First-principles data

DFT (PBEsol) predicts that the Hf<sub>5</sub>Zn(010) surface in Cmmm, #65 (slab thickness = 6.5 Å) has an average DOS within approximately ±0.2 eV of the Fermi level of 1.818 states/eV per atom. SOGGA gives the Zr<sub>2</sub>Ge(10-10) surface in P-62m, #189 (slab thickness = 12.8 Å) an average DOS within approximately ±0.2 eV of the Fermi level of 0.941 states/eV per atom. TM gives the BaMg<sub>3</sub>(110) surface in Fm-3m, #225 (slab thickness = 5.5 Å) (remark: doubtful) an average DOS within approximately ±0.2 eV of the Fermi level of 0.962 states/eV per atom. r2SCAN+SOC gives the Cs<sub>2</sub>TcBr<sub>4</sub>I<sub>2</sub>(101) surface in I4/mmm, #139 (slab thickness = 12.4 Å) an average DOS within approximately ±0.2 eV of the Fermi level of 1.318 states/eV per atom. HISS predicts that the Zr<sub>6</sub>GeBi<sub>2</sub>(10-10) surface in P-62m, #189 (slab thickness = 19.8 Å) has an average DOS within approximately ±0.2 eV of the Fermi level of 0.443 states/eV per atom. r2SCAN+rVV10 predicts that the Rh<sub>2</sub>NiAl<sub>4</sub>(11-20) surface in R-3m, #166 (slab thickness = 10.3 Å) has an average DOS within approximately ±0.2 eV of the Fermi level of 0.416 states/eV per atom. rMS-RPBEl predicts that a film, in (001) orientation, of TiCoGa<sub>2</sub> (around 9 Å in thickness, indices relative to the ordered structure's axes) has an average DOS within approximately ±0.2 eV of the Fermi level of 0.428 states/eV per atom. vdW-DF-cx predicts that the NiAl<sub>2</sub>(100) surface in Immm, #71 (slab thickness = 7.8 Å) has an average DOS within approximately ±0.2 eV of the Fermi level of 0.323 states/eV per atom. BEEF-vdW predicts that Cu2I3 in Cc has an average DOS within approximately ±0.2 eV of the Fermi level of 0.879 states/eV per atom. rVV10 predicts that the (11-20) surface of MgSn2As2 in R-3m (8.1 Å film) has an average DOS within approximately ±0.2 eV of the Fermi level of 0.195 states/eV per atom. DFT (PBEsol) predicts that LaRhPdGa<sub>2</sub> in P4/nmm, #129 has an average DOS within approximately ±0.2 eV of the Fermi level of 0.539 states/eV per atom, a G<sub>VRH</sub> of 31.79 GPa, an aggregate Young's modulus Y (VRH) of 87.59 GPa, a C11 of 161.0 GPa, a C12 of 101.9 GPa and a C13 of 97.23 GPa. HSE12s predicts that the Sc<sub>5</sub>SiTe<sub>4</sub>(100) surface in I4/m, #87 (slab thickness = 9.1 Å) has an average DOS within approximately ±0.2 eV of the Fermi level of 0.477 states/eV per atom. r2SCAN+SOC predicts that the Sc<sub>3</sub>Pt<sub>2</sub>Sn<sub>3</sub>(10-10) surface in P-62m, #189 (slab thickness = 6.4 Å) has an average DOS within approximately ±0.2 eV of the Fermi level of 0.576 states/eV per atom. HISS gives the InBiO<sub>2</sub>(10-10) surface in R-3m, #166 (slab thickness = 8.7 Å) an average DOS within approximately ±0.2 eV of the Fermi level of 0.148 states/eV per atom. r2SCAN meta-GGA gives the Fe<sub>2</sub>RhAu(100) surface in I4/mmm, #139 (slab thickness = 5.7 Å) an average DOS within approximately ±0.2 eV of the Fermi level of 0.784 states/eV per atom, a spin polarisation of the electronic states near the Fermi level of -64.06 % and a highest spin moment of any atom of 3.319 Bohr magnetons. LDA+SOC predicts that Y<sub>2</sub>CoAg in P4/mmm, #123 has an average DOS within approximately ±0.2 eV of the Fermi level of 0.913 states/eV per atom, a highest spin moment of any atom of 0.207 Bohr magnetons and a largest orbital moment magnitude on any atom of 0.011 Bohr magnetons. r2SCAN+rVV10 predicts that the MgYNi<sub>2</sub>Si<sub>2</sub>(10-10) surface in P-3m1, #164 (slab thickness = 13.9 Å) has an average DOS within approximately ±0.2 eV of the Fermi level of 0.559 states/eV per atom. BEEF-vdW gives the TaPt(110) surface in P4/mmm, #123 (slab thickness = 13.8 Å) an average DOS within approximately ±0.2 eV of the Fermi level of 0.827 states/eV per atom. HSE06 hybrid DFT gives a film, in (001) orientation, of Ta<sub>2</sub>Rh<sub>2</sub>In (around 8 Å in thickness, indices relative to the ordered structure's axes) an average DOS within approximately ±0.2 eV of the Fermi level of 0.847 states/eV per atom. r2SCAN+SOC gives the PdAu<sub>4</sub>Ag<sub>3</sub>(100) surface in I4/mmm, #139 (slab thickness = 10.1 Å) an average DOS within approximately ±0.2 eV of the Fermi level of 0.258 states/eV per atom. r2SCAN meta-GGA predicts that the NaO<sub>3</sub>(010) surface in Imm2, #44 (slab thickness = 8.1 Å) has an average DOS within approximately ±0.2 eV of the Fermi level of 0.353 states/eV per atom. r2SCAN meta-GGA gives the Cu<sub>6</sub>Zn(10-11) surface in R-3, #148 (slab thickness = 8.5 Å) an average DOS within approximately ±0.2 eV of the Fermi level of 0.330 states/eV per atom. Measurements on Mn3Ge (P63/mmc) find an ordered moment of 2.5 μB (for Mn, roughly, at 100 K, by neutron diffraction, on a powder). HISS predicts that Mn<sub>3</sub>Ge in P6<sub>3</sub>/mmc, #194 has an average DOS within approximately ±0.2 eV of the Fermi level of 0.357 states/eV per atom, a spin polarisation of the electronic states near the Fermi level of -27.29 % and a highest spin moment of any atom of 3.623 Bohr magnetons. r2SCAN meta-GGA gives the (110) surface of WMn2Si in Fm-3m (8.1 Å film) an average DOS within approximately ±0.2 eV of the Fermi level of 0.373 states/eV per atom, a spin polarisation of the electronic states near the Fermi level of -66.11 % and a highest spin moment of any atom of 2.545 Bohr magnetons. DFT (PBEsol) gives the NbCo<sub>3</sub>(0001) surface in R-3m, #166 (slab thickness = 14.4 Å) an average DOS within approximately ±0.2 eV of the Fermi level of 1.035 states/eV per atom, a spin polarisation of the electronic states near the Fermi level of -25.21 % and a highest spin moment of any atom of 1.073 Bohr magnetons. r2SCAN meta-GGA predicts that the (001) surface of Pt2Cu5 in C2/c (10.2 Å film) (remark: doubtful) has an average DOS within approximately ±0.2 eV of the Fermi level of 0.387 states/eV per atom. DFT-LDA gives the V<sub>3</sub>Mo<sub>2</sub>(11-20) surface in R-3m, #166 (slab thickness = 8.5 Å) an average DOS within approximately ±0.2 eV of the Fermi level of 1.132 states/eV per atom. HSE06+D3(BJ) gives a sheet of AgBrCl in P21/m (2 layers) an average DOS within approximately ±0.2 eV of the Fermi level of 0.602 states/eV per atom. r2SCAN+rVV10 predicts that an isolated sheet of TiCr<sub>3</sub>Te<sub>8</sub> in R-3m, #166 (1 layer thick) has an average DOS within approximately ±0.2 eV of the Fermi level of 0.319 states/eV per atom, a spin polarisation of the electronic states near the Fermi level of 37.98 % and a highest spin moment of any atom of 3.090 Bohr magnetons. HSE06 hybrid DFT predicts that the Ta<sub>5</sub>Nb<sub>2</sub>(001) surface in I4/mmm, #139 (slab thickness = 11.5 Å) has an average DOS within approximately ±0.2 eV of the Fermi level of 0.796 states/eV per atom. HSE06 hybrid DFT gives the Co<sub>4</sub>GaSe<sub>8</sub>(001) surface in F-43m, #216 (slab thickness = 5.0 Å) an average DOS within approximately ±0.2 eV of the Fermi level of 0.390 states/eV per atom. DFT (PBEsol) predicts that the RuB(110) surface in I4<sub>1</sub>md, #109 (slab thickness = 6.0 Å) has an average DOS within approximately ±0.2 eV of the Fermi level of 0.774 states/eV per atom.